Computed values

r2SCAN predicts that tetragonal MnCo₄In₅ (P4/mmm) has a magnetic moment per atom of 0.64 μ_B/atom.
HSE12s gives tetragonal Pd₃Ni₃GeSi₅ (P4mm) (-2.4% uniaxial strain along [110]) a volume of 12.7 Å^3/atom.
revTPSS gives tetragonal CoNiAl₂ (I4/mmm) a ΔEf of -0.60 eV per atom.
HSE06 predicts that SnBr2 (P-3m1) has a calculated energy gap of 2.74 eV. Experimentally, SnBr2 (Pnma) has a band gap of 3.4 eV (powder, 300 K, diffuse reflectance).
r2SCAN gives orthorhombic Sc₃Pt₂Ga (Immm) a ΔEf of -1.15 eV per atom.
optPBE-vdW predicts that C14H4I6N4 (P-1) (remark: doubtful) has an electron effective mass of 5.46 m_e.
r2SCAN predicts that tetragonal Sc₂Ag₂Cu₂InSn (P4̄m2) has a density of states within about 0.2 eV of the Fermi energy of 0.224 states/eV per atom, a Hill shear modulus of 34.19 GPa, an E_VRH of 92.27 GPa, an elastic stiffness coefficient c11 of 169.2 GPa, an elastic stiffness coefficient c12 of 43.18 GPa and an elastic stiffness coefficient c13 of 92.16 GPa.
EAM (force field) gives rhombohedral NiCu₄Al₂ (R3̄m) (remark: doubtful: it relaxed to a cell whose proportions differ from the given one's by over 8%) a Hill shear modulus of 23.53 GPa, an E_VRH of 64.28 GPa, an elastic stiffness coefficient c11 of 112.7 GPa, an elastic stiffness coefficient c12 of 59.73 GPa, an elastic stiffness coefficient c13 of 54.20 GPa and an elastic stiffness coefficient c33 of 167.0 GPa.
HSE06 gives tetragonal Ba₂GaO₃Br (P4/nmm) (at 3 GPa) an electron effective mass of 0.38 m_e.
PET-OMat-S (machine-learned potential) gives monoclinic Ta₄NbV₃Fe₄ (P2/m) a Hill shear modulus of 65.30 GPa, an E_VRH of 175.8 GPa, a Poisson's ratio νH in the Hill approximation of 0.346, a longitudinal sound velocity vl (polycrystalline) of 4.933 km/s, a transverse sound velocity vt of the polycrystalline aggregate of 2.391 km/s and an elastic-constant Debye temperature TD of 328.4 K.
GFN1-xTB (tight binding) predicts that tetragonal C (P4₃2₁2) has a Hill shear modulus of 510.9 GPa, an E_VRH of 1141 GPa, an elastic stiffness coefficient c11 of 1360 GPa, an elastic stiffness coefficient c12 of 95.78 GPa, an elastic stiffness coefficient c13 of 167.3 GPa and an elastic stiffness coefficient c33 of 933.3 GPa. In experiments on C (diamond, Fd-3m), the shear modulus is 532.6 GPa (single crystal, GHz-ultrasonic interferometry) and the Young's modulus is 1141 GPa (natural diamond).
r2SCAN predicts that tetragonal InMn₂Rh₃ (P4/mmm) has a ΔEf of -0.47 eV per atom.
rVV10 predicts that tetragonal Ti₂SiSbTe₂ (P4̄m2) has a density of states within about 0.2 eV of the Fermi energy of 0.458 states/eV per atom, a Hill shear modulus of 43.14 GPa, an E_VRH of 109.4 GPa, an elastic stiffness coefficient c11 of 126.4 GPa, an elastic stiffness coefficient c12 of 67.66 GPa and an elastic stiffness coefficient c13 of 53.40 GPa.
r2SCAN+D3(BJ) gives Ti2Ta2Se7Te (Pm) (-3% biaxial strain in the (001) plane, other dimensions held) an average distance from each atom to its closest neighbor of 2.557 Å, a shortest bond length from Ta to its first coordination sphere of 2.570 Å and a maximum first-shell bond length around tantalum of 2.588 Å.
HSE06 gives tetragonal MnPtCu₂ (P4/mmm) a magnetic moment per atom of 1.19 μ_B/atom.
B1WC gives Ba2SrCaS4 (P2/m) a calculated energy gap of 3.10 eV.